DFT results

FeB2P3O12 in C2, temperature: 300
functional: HSE06
remark: without scattering by spins
lattice thermal conductivity in its best direction at 300 K by the Boltzmann equation in HSE06: 4.82 W/(m K)
mean lattice thermal conductivity with one isotope of each element at 300 K by the Boltzmann equation in HSE06: 4.62 W/(m K)
lattice thermal conductivity along a at 300 K by the Boltzmann equation in HSE06: 4.68 W/(m K)
lattice thermal conductivity along b at 300 K by the Boltzmann equation in HSE06: 4.82 W/(m K)
lattice thermal conductivity along c at 300 K by the Boltzmann equation in HSE06: 4.30 W/(m K)

B3 zinc oxide, temperature: 300
functional: HSE06
lattice thermal conductivity in its best direction at 300 K by the Boltzmann equation in HSE06: 59.68 W/(m K)
mean lattice thermal conductivity with one isotope of each element at 300 K by the Boltzmann equation in HSE06: 66.97 W/(m K)
share of the heat-carrying phonons' scattering that is by four-phonon collisions at 300 K by the Boltzmann equation in HSE06: 11.5 %
free path beyond which half of the heat is carried at 300 K by the Boltzmann equation in HSE06: 150.4 nm
lattice thermal conductivity along a at 300 K by the Boltzmann equation in HSE06: 59.68 W/(m K)
lattice thermal conductivity along b at 300 K by the Boltzmann equation in HSE06: 59.68 W/(m K)
experiment: ZnO (P63mc): thermal conductivity = 42 W/(m K) (in the basal plane, 295 K, time-domain thermoreflectance)

V2ZnK2O7 in P-421m, temperature: 300
functional: HSE06
lattice thermal conductivity in its best direction at 300 K by the Boltzmann equation in HSE06: 1.14 W/(m K)
mean lattice thermal conductivity with one isotope of each element at 300 K by the Boltzmann equation in HSE06: 0.96 W/(m K)
share of the heat-carrying phonons' scattering that is by four-phonon collisions at 300 K by the Boltzmann equation in HSE06: 25.5 %
free path beyond which half of the heat is carried at 300 K by the Boltzmann equation in HSE06: 9.1 nm
lattice thermal conductivity along a at 300 K by the Boltzmann equation in HSE06: 1.14 W/(m K)
lattice thermal conductivity along b at 300 K by the Boltzmann equation in HSE06: 1.14 W/(m K)

CaZrAs2O8 in I-4m2
functional: HSE06
lattice thermal conductivity in its best direction at 300 K by the Boltzmann equation in HSE06: 10.89 W/(m K)

Li6TaTe4I3 in R3, temperature: 300
functional: HSE06
lattice thermal conductivity in its best direction at 300 K by the Boltzmann equation in HSE06: 1.22 W/(m K)
mean lattice thermal conductivity with one isotope of each element at 300 K by the Boltzmann equation in HSE06: 1.22 W/(m K)
share of the heat-carrying phonons' scattering that is by four-phonon collisions in HSE06 at 300 K: 27 %
free path beyond which half of the heat is carried at 300 K by the Boltzmann equation in HSE06: 52.8 nm
lattice thermal conductivity along a at 300 K by the Boltzmann equation in HSE06: 1.22 W/(m K)
lattice thermal conductivity along b at 300 K by the Boltzmann equation in HSE06: 1.22 W/(m K)

CuCsPTeSe2 in P21/c, temperature: 300
functional: HSE06
lattice thermal conductivity in its best direction at 300 K by the Boltzmann equation in HSE06: 0.48 W/(m K)
mean lattice thermal conductivity with one isotope of each element at 300 K by the Boltzmann equation in HSE06: 0.26 W/(m K)
share of the heat-carrying phonons' scattering that is by four-phonon collisions at 300 K by the Boltzmann equation in HSE06: 26.0 %
free path beyond which half of the heat is carried at 300 K by the Boltzmann equation in HSE06: 2.7 nm
lattice thermal conductivity along a at 300 K by the Boltzmann equation in HSE06: 0.48 W/(m K)
lattice thermal conductivity along b at 300 K by the Boltzmann equation in HSE06: 0.15 W/(m K)

wurtzite zinc sulphide in P63mc, temperature: 300
functional: HSE06
lattice thermal conductivity in its best direction at 300 K by the Boltzmann equation in HSE06: 36.97 W/(m K)
mean lattice thermal conductivity with one isotope of each element at 300 K by the Boltzmann equation in HSE06: 39.63 W/(m K)
share of the heat-carrying phonons' scattering that is by four-phonon collisions at 300 K by the Boltzmann equation in HSE06: 19.7 %
free path beyond which half of the heat is carried at 300 K by the Boltzmann equation in HSE06: 390.5 nm
lattice thermal conductivity along a at 300 K by the Boltzmann equation in HSE06: 35.87 W/(m K)
lattice thermal conductivity along b at 300 K by the Boltzmann equation in HSE06: 35.87 W/(m K)
experiment: ZnS (wurtzite, P63mc): thermal conductivity = 27 W/(m K) (in the basal plane)

ordered Ga0.2Al0.8P in Cmc21, temperature: 300, grain: 20
functional: HSE06
lattice thermal conductivity in its best direction at 300 K by the Boltzmann equation in HSE06: 45.37 W/(m K)
mean lattice thermal conductivity with one isotope of each element at 300 K by the Boltzmann equation in HSE06: 40.51 W/(m K)
share of the heat-carrying phonons' scattering that is by four-phonon collisions at 300 K by the Boltzmann equation in HSE06: 5.9 %
free path beyond which half of the heat is carried at 300 K by the Boltzmann equation in HSE06: 491.4 nm
lattice thermal conductivity along a at 300 K by the Boltzmann equation in HSE06: 33.61 W/(m K)
lattice thermal conductivity along b at 300 K by the Boltzmann equation in HSE06: 40.92 W/(m K)

Be2H2Se in I-42d, temperature: 300, grain: 20
functional: HSE06
lattice thermal conductivity in its best direction at 300 K by the Boltzmann equation in HSE06: 30.72 W/(m K)
mean lattice thermal conductivity with one isotope of each element at 300 K by the Boltzmann equation in HSE06: 34.22 W/(m K)
share of the heat-carrying phonons' scattering that is by four-phonon collisions at 300 K by the Boltzmann equation in HSE06: 5.5 %
free path beyond which half of the heat is carried at 300 K by the Boltzmann equation in HSE06: 203.3 nm
lattice thermal conductivity along a at 300 K by the Boltzmann equation in HSE06: 30.72 W/(m K)
lattice thermal conductivity along b at 300 K by the Boltzmann equation in HSE06: 30.72 W/(m K)

ordered Ga0.25Al0.75N in P3m1
functional: HSE06
lattice thermal conductivity in its best direction at 300 K by the Boltzmann equation in HSE06: 196.38 W/(m K)

BeSiO3 in Ibam, temperature: 300
functional: HSE06
lattice thermal conductivity in its best direction at 300 K by the Boltzmann equation in HSE06: 37.71 W/(m K)
mean lattice thermal conductivity with one isotope of each element at 300 K by the Boltzmann equation in HSE06: 30.84 W/(m K)
share of the heat-carrying phonons' scattering that is by four-phonon collisions at 300 K by the Boltzmann equation in HSE06: 9.7 %
free path beyond which half of the heat is carried at 300 K by the Boltzmann equation in HSE06: 96.2 nm
lattice thermal conductivity along a at 300 K by the Boltzmann equation in HSE06: 37.71 W/(m K)
lattice thermal conductivity along b at 300 K by the Boltzmann equation in HSE06: 25.97 W/(m K)

RbCrVO3F3 in P21/m, temperature: 300
functional: HSE06
remark: without scattering by spins
lattice thermal conductivity in its best direction at 300 K by the Boltzmann equation in HSE06: 1.50 W/(m K)
mean lattice thermal conductivity with one isotope of each element at 300 K by the Boltzmann equation in HSE06: 1.17 W/(m K)
lattice thermal conductivity along a at 300 K by the Boltzmann equation in HSE06: 1.08 W/(m K)
lattice thermal conductivity along b at 300 K by the Boltzmann equation in HSE06: 1.50 W/(m K)
lattice thermal conductivity along c at 300 K by the Boltzmann equation in HSE06: 0.92 W/(m K)